We ran GFN1-xTB (tight binding) on In5P4As (R3m) and found that its elastic Debye temperature is 243.1 K.
We ran MACE-MPA-0 (machine-learned potential) on Co1 Fe2 Pt1 (Pmmm) and found that its volume is 12.9 Å³/atom.
We ran PBE on ordered AlAs₀.₂₅P₀.₂₅Sb₀.₅ (Pm) (at 3 GPa) and found that its lattice constant a is 5.797 Å, its lattice constant b is 4.123 Å, its lattice constant c is 8.279 Å, its density is 3.837 g/cm³, its mean distance to the nearest neighbour is 2.455 Å and its shortest distance from As to its first shell of neighbours is 2.443 Å.
Experiment gives NaBr (Fm-3m) an optical gap of 6.7 eV (lowest absorption peak). When sodium bromide (Pm3̄m) is calculated with HSE06@PBE, the calculated band gap is 3.96 eV.
When ordered Hf₀.₅Ti₀.₅VO₄ (Cm) is calculated with MACE-MPA-0 (machine-learned potential), the bulk modulus is 136 GPa.
When rhombohedral tungsten(IV) sulfide (-2.25% biaxial strain in the (0001) plane, other dimensions held) is calculated with PBE+D3(BJ), the mean distance to the nearest neighbour is 2.393 Å, the shortest distance from W to its first shell of neighbours is 2.392 Å and the longest distance from W to its first shell of neighbours is 2.393 Å.
When ordered W₀.₅Mo₀.₅N (P6̄m2) is calculated with PBE, the lowest optical phonon at the zone centre (negative if imaginary) is 107.4 cm⁻¹.
When ordered Mg₀.₂₅Cd₀.₅Zn₀.₂₅O (P3m1) is calculated with r2SCAN, the volume is 14.0 Å³/atom.
When unstrained CdGa2Se4 (I-4) is measured, the smallest direct gap is 2.43 eV (direct, optical absorption). We ran GLLB-SC on defect chalcopyrite cadmium selenogallate (+2% biaxial strain in the (110) plane, other dimensions held) and found that its calculated smallest direct gap is 2.390 eV.
We ran r2SCAN on C3 Cr2 Nb4 (P3̄m1) and found that its volume is 12.9 Å³/atom.
We ran rev-vdW-DF2 on 1T-platinum(IV) selenide (+2% uniaxial strain along [0001], other dimensions held) (remark: without LO-TO splitting) and found that its highest zone-center phonon is 219 cm-1.
In the lab, ZnO (P63mc) shows a volume of 11.90 Å³/atom (293 K, diffraction). When zinc-blende ZnO is calculated with PET-MAD-S 1.6 (machine-learned potential), the volume is 11.8 Å³/atom.
We ran PBEsol on Ag3 Au3 Sn2 (Pm) (remark: doubtful: it includes the strain energy of another functional's geometry) and found that its formation energy is -0.07 eV/atom.
When MoSi2-type Au₂Al is calculated with MACE-MPA-0 (machine-learned potential), the lowest optical phonon at the zone centre (negative if imaginary) is 84.34 cm⁻¹.
We ran LDA on Si4 Ta1 Ti1 (P2₁/m) (+0.5% biaxial strain in the (001) plane) and found that its volume is 14.2 Å³/atom.
We ran PBE on As2 Ba1 O8 Pb2 (P1) (+2% biaxial strain in the (010) plane) and found that its electron effective mass is 0.52 m_e.